1. trigonal GeSi₂ [P3m1], point defect P_Si (site 7 of 8), 12.5% P: DFT-PBEsol lattice constant a 3.923 Å, lattice constant c 18.65 Å, mean distance from the doped site to its 4 nearest neighbours 2.314 Å, change in volume per atom -1.362 %
2. orthorhombic GaPtCa [Pnma], (010) surface, 6.6 Å film: r²SCAN+rVV10+SOC (remark: doubtful) density of states within about 0.2 eV of the Fermi level 0.466 states/eV per atom
3. triclinic NbTiCN [P1̄], neutral point defect V_N (next to 2 Nb and 4 Ti), 32-atom cell, from the pure elements: DFT-r2SCAN defect formation energy 2.37 eV
4. trigonal Sn₂AuPd₂ [P3m1], (112̄0) surface, 8.9 Å film: DFT-PBEsol surface energy 0.95 J/m²
5. orthorhombic Al₂Ga₅Sb₇ [Imm2], point defect Si_Ga (site 1 of 3), 1 in 10: DFT-PBEsol (remark: doubtful) substitution energy 1.19 eV
6. NbCrSeS₃, 2D form: HSEsol largest spin moment on one atom 2.905 μB
7. orthorhombic TiSiO₄ [Cmmm], (100) surface, 12.6 Å film: TPSS (remark: doubtful: it includes the strain energy of another functional's geometry) surface energy 0.74 J/m²
8. rhombohedral Cu₄Au [R3̄m], (101̄1) surface, 4.6 Å film: vdW-DF-C09 density of states within about 0.2 eV of the Fermi level 0.276 states/eV per atom
9. cubic Ge₃N₄ [I4̄3d], point defect C_N, 1 in 16: DFT-PBE lattice constant a 6.902 Å, mean distance from the doped site to its 3 nearest neighbours 1.919 Å, change in volume per atom 1.032 %
10. IrPt [Pmmn]: DFT-PBEsol lattice constant a 2.745 Å, lattice constant b 3.859 Å, lattice constant c 5.487 Å, density 22.13 g/cm³, mean distance to the nearest neighbour 2.673 Å, shortest distance between two atoms 2.673 Å
11. triclinic Bi₂Sb₄Te₉ [P1], neutral point defect V_Te (site 1 of 9), 30-atom cell: r²SCAN+D3(BJ) mean outward shift of the defect site's first shell of neighbours -0.151 Å, largest shift of a host atom 0.445 Å
12. α-Sn [Fd3̄m], (110) surface, 4.7 Å film, hydrogen-capped: r²SCAN+rVV10 ionization potential 5.09 eV
13. orthorhombic Ga₂S₃ [Imm2], (100) surface, 12.6 Å film: DFT-PBE ionization potential 5.98 eV
14. zinc-blende GaP [F-43m]: PBEsol+D3(BJ) computed band gap 1.49 eV [measured: band gap 2.25 eV (zincblende, 300 K)]
15. fluorite-type CoSi2 [Fm-3m], (110) surface, 5.6 Å film: DFT-r2SCAN work function 4.95 eV [measured: CoSi2 (Fm-3m): work function 4.55 eV (polycrystal)]
16. 6H-CdI₂ [P3̄m1], 2D form, 4 layers: PBE+D3(BJ) computed smallest direct gap 2.353 eV [measured: CdI2 (P63mc): smallest direct gap 3.8 eV (at an unstated temperature, by optical reflectivity, on a single crystal)]
17. CdZn3O4 [P3m1], neutral O vacancy (site 4 of 4), 32-atom cell, from the pure elements: DFT (LDA) (remark: doubtful: it includes the strain energy of another functional's geometry) defect formation energy 4.83 eV
18. orthorhombic GaSBr [Pmmn], 2D form, 1 layer: HSE06@PBE computed band gap 2.27 eV
19. tetragonal AlZnMn₂ [P4/mmm]: DFT-PBEsol energy of formation -0.06 eV per atom
20. orthorhombic GeSiO₄ [Cmmm], (010) surface, 15.3 Å film: HSE06@PBE ionization potential 9.02 eV
21. rhombohedral Ge₃Si [R3m], (112̄0) surface, 8.0 Å film, hydrogen-capped: GLLB-SC computed band gap 1.78 eV
22. HfSiC2 [P63mc], neutral Si-on-C antisite (next to 3 Hf and 1 Si), 32-atom cell, from the pure elements: DFT (LDA) (remark: doubtful: it includes the strain energy of another functional's geometry) defect formation energy 4.10 eV
23. rhombohedral GeSb₂STe₃ [R3m], 2D form, 1 layer: r²SCAN+rVV10 (remark: doubtful) ionization potential 4.61 eV
24. hexagonal ScH₂Cl [P6/mmm], (112̄0) surface, 3.6 Å film: DFT-PBE ionization potential 6.53 eV